At the HSE06 level, a V_Se^{0} center (site 3 of 3) in a sheet of ordered As2S1.5Se1.5 (30 atoms per supercell) (remark: doubtful) shows an ionisation energy of 5.60 eV.
At the PBEsol level, a (010) film of ScInN2 (about 9 Å thick, with Al for the outermost Sc) shows an ionisation energy of 4.80 eV.
At the rSCAN level, the (11-20) surface of In2CS (P3m1) (5.7 Å film) shows an ionisation energy of 4.91 eV.
According to HSE06@PBE, a 2D sheet of orthorhombic MoSTe3W (#26) (2-layer stack) (remark: doubtful) has an ionisation energy of 4.39 eV.
At the SCAN level, the (11-20) face of trigonal CdMg2O4Zn (#156) (5.1 Å thin film) shows an ionisation energy of 5.79 eV.
At the PBEsol level, a neutral Se vacancy in a sheet of Sb2SeTe2 (35-atom cell) (remark: doubtful) shows an ionisation energy of 4.88 eV.
According to PBE+D3(BJ), the (0001) surface of beta-Sn3N4 (P63/m) (6.9 Å film) has an ionisation energy of 5.19 eV. Measurements on Sn3N4 (Fd-3m) find an ionisation energy of 5.9 eV (film).
According to revPBE, the (11-20) face of rhombohedral AlInPSb (#160) (6.4 Å thin film) has an ionisation energy of 4.88 eV.
At the PBEsol level, a neutral S vacancy in a sheet of WS2 (under +1.2% of biaxial strain in its plane, 36-atom cell) shows an ionisation energy of 5.70 eV.
According to PBE, the (010) surface of BiSb (P21/m) (6.7 Å film) has an ionisation energy of 4.50 eV.
At the HSE06@PBE level, the (100) surface of InAl2P2As (Imm2) (8.0 Å film) shows an ionisation energy of 5.86 eV.
At the LDA level, a 2D sheet of rhombohedral Bi2STe2 (#166) (3-layer stack) shows an ionisation energy of 5.23 eV.
At the vdW-DF level, the (100) surface of beta-GaAlO3 (C2/m) (11.8 Å film) shows an ionisation energy of 7.02 eV.
According to r2SCAN+rVV10, the (001) surface of diamond-cubic Ge (Fd-3m) (5.7 Å film, hydrogen-capped) has an ionisation energy of 5.29 eV.
At the LDA level, the (11-20) face of rhombohedral Al2CS (#160) (10.4 Å thin film) shows an ionisation energy of 4.79 eV.
According to PBE+D3, the (11-20) face of rhombohedral ordered Sn0.25Si0.25Ge0.5 (#160) (4.1 Å slab, dangling bonds saturated with H) has an ionisation energy of 4.97 eV.